DFT results

C40 titanium disilicide
functional: DFT-HSE06
D(E) averaged from about 0.2 eV below to about 0.2 eV above E_F: 0.316 states/eV per atom

HfSeTe (No. 156), at 4.5 GPa
functional: MS2
D(E) averaged from about 0.2 eV below to about 0.2 eV above E_F: 0.221 states/eV per atom
avg. Fermi velocity v_F: 4.131 10⁵ m/s

Ga2NiFe5 (No. 139)
functional: PBEsol+SOC
D(E) averaged from about 0.2 eV below to about 0.2 eV above E_F: 0.695 states/eV per atom
largest atomic spin magnetic moment: 2.409 μ_B
maximum absolute local orbital moment: 0.067 μ_B

La2Rh4NiPdB2 (I4/mmm)
functional: SCAN+rVV10
D(E) averaged from about 0.2 eV below to about 0.2 eV above E_F: 0.170 states/eV per atom

LaNiAl (P-62m)
functional: DFT-r2SCAN
D(E) averaged from about 0.2 eV below to about 0.2 eV above E_F: 0.723 states/eV per atom

PdKCs2Cl5F (No. 8)
functional: optB86b-vdW
remark: doubtful: the average over energy may be far from the value at the Fermi level itself, and can even change the other way
D(E) averaged from about 0.2 eV below to about 0.2 eV above E_F: 0.509 states/eV per atom

Ga4NP2Sb (No. 156), -1% uniaxial strain along [1-100]
functional: r²SCAN+rVV10
D(E) averaged from about 0.2 eV below to about 0.2 eV above E_F: 0.102 states/eV per atom

Mn4C5 (I4/m)
functional: DFT-HSE06
D(E) averaged from about 0.2 eV below to about 0.2 eV above E_F: 0.204 states/eV per atom
spin polarisation in the vicinity of the Fermi level: 75.20 %
largest atomic spin magnetic moment: 2.828 μ_B

Hf2Si2TeSe (No. 99)
functional: DFT-PBEsol
D(E) averaged from about 0.2 eV below to about 0.2 eV above E_F: 0.091 states/eV per atom
shear modulus (VRH average): 63.94 GPa
E_Hill: 152.2 GPa
elastic modulus C11: 224.1 GPa
elastic modulus C12: 58.17 GPa
elastic modulus C13: 55.63 GPa

Cu3PdLa2 (No. 25)
functional: DFT-r2SCAN
D(E) averaged from about 0.2 eV below to about 0.2 eV above E_F: 0.643 states/eV per atom
orientationally averaged unscreened plasma frequency: 4.446 eV
product of resistivity and electron mean free path, averaged over directions: 12.84 10⁻¹⁶ Ω m²

Mo3HfC2N2 (No. 156)
functional: DFT (LDA)
D(E) averaged from about 0.2 eV below to about 0.2 eV above E_F: 0.351 states/eV per atom

MoTa3 (No. 65)
functional: DFT-r2SCAN
D(E) averaged from about 0.2 eV below to about 0.2 eV above E_F: 0.988 states/eV per atom

Al2Hg2CaBa (No. 164)
functional: SCAN
D(E) averaged from about 0.2 eV below to about 0.2 eV above E_F: 0.357 states/eV per atom

MnAuSb (No. 129)
functional: DFT-r2SCAN
remark: not the ground state
D(E) averaged from about 0.2 eV below to about 0.2 eV above E_F: 0.452 states/eV per atom
spin polarisation in the vicinity of the Fermi level: -8.65 %
largest atomic spin magnetic moment: 4.370 μ_B
measured: MnAuSb (F-43m): ordered moment = 4.2 μB (for Mn)

GaInHf4 (No. 12)
functional: DFT-PBEsol
D(E) averaged from about 0.2 eV below to about 0.2 eV above E_F: 0.601 states/eV per atom

Al2Cu4HfCa (No. 187)
functional: DFT-HSE06
D(E) averaged from about 0.2 eV below to about 0.2 eV above E_F: 0.363 states/eV per atom